Computed values

δ-Al3Ni2 (P-3m1) (at 4 GPa) was studied in DFT (LDA), where its mean atomic volume equals 12.8 A^3/atom.
Within PET-OMat-S (machine-learned potential), TiMoN2 (P63/mmc) is found to have a formation energy per atom of -1.02 eV atom⁻¹.
Within PET-MAD-S 1.6 (machine-learned potential), YScInN₃ (#107) is found to have an arithmetic mean of the Voigt and Reuss shear moduli of 112.1 GPa, a Young's modulus (Voigt–Reuss–Hill average) of 277.4 GPa, a C11 of 343.8 GPa, a C12 of 72.65 GPa, a C13 of 119.4 GPa and a C33 of 273.2 GPa.
Within DFT-r2SCAN, C15 CaIr₂ is found to have a mean atomic volume of 17.8 A^3/atom.
Within DFT-PBE, TiMo₂ (#139) is found to have an electronic DOS in a window of about ±0.2 eV centered on the Fermi energy of 0.807 states/eV per atom, an average v_F of 4.730 10⁵ m/s, an arithmetic mean of the Voigt and Reuss shear moduli of 86.58 GPa, a Young's modulus (Voigt–Reuss–Hill average) of 226.2 GPa, a C11 of 382.3 GPa and a C12 of 98.73 GPa.
Hf₂CSn MAX phase was studied in WC, where its electronic DOS in a window of about ±0.2 eV centered on the Fermi energy equals 0.373 states/eV per atom.
cristobalite-type boron phosphate (#82) ((001) biaxial strain, ε = +1.5%) was studied in DFT (LDA), where its mean atomic volume equals 10.4 A^3/atom. In experiments on unstrained BPO4 (I-4), the volume is 10.38 Å³/atom (diffraction).
Within DFT-PBEsol, YC₆ (#221) is found to have an electronic DOS in a window of about ±0.2 eV centered on the Fermi energy of 0.215 states/eV per atom.
Within DFT-PBEsol, B2 PdCu (#221) (5 GPa) is found to have an electron-phonon resistivity at 300 K of 4.1 μΩ·cm. When PdCu (Pm-3m) at ambient pressure is measured, the resistivity is 5.48 μΩ cm (polycrystal, 295 K, resistometry).
hcp silver (hcp (A3) input geometry) was studied in SCC-DFTB (tight binding), where its computed VBM–CBM gap equals 0.00 eV. Measurements on Ag (phase not stated) find a band gap of 0 eV (a metal, no gap).
Within rSCAN, calcite CaCO3 (R-3c) is found to have a directionally averaged hole effective mass (harmonic mean) of 2.622 mₑ.
Within rigid-ion Morse (force field), magnesium orthogermanate (#227) ((001) biaxial strain, ε = +0.75%) is found to have a mean atomic volume of 10.4 A^3/atom. Experimentally, unstrained Mg2GeO4 (Fd-3m) has a volume of 10.01 Å³/atom (diffraction).
Sr₃SnTe₄ (#221) was studied in DFT-r2SCAN, where its electron band mass equals 0.13 mₑ.
Within DFT-r2SCAN, CuPt (#187) is found to have a mean atomic volume of 13.7 A^3/atom.
CaBr2 (Fm-3m) was studied in PET-OMat-S (machine-learned potential), where its mean atomic volume equals 30.8 A^3/atom. As measured, CaBr2 (Pnnm) has a volume of 32.74 Å³/atom (diffraction).
Within DFT-PBE, hexagonal tantalum diboride is found to have a C13 of 198.8 GPa, a C33 of 458.7 GPa, a C44 of 218.0 GPa, a VRH Poisson's ratio of 0.226, a longitudinal acoustic velocity (polycrystalline average) of 6.851 km s⁻¹ and a v_t (polycrystal) of 4.077 km s⁻¹.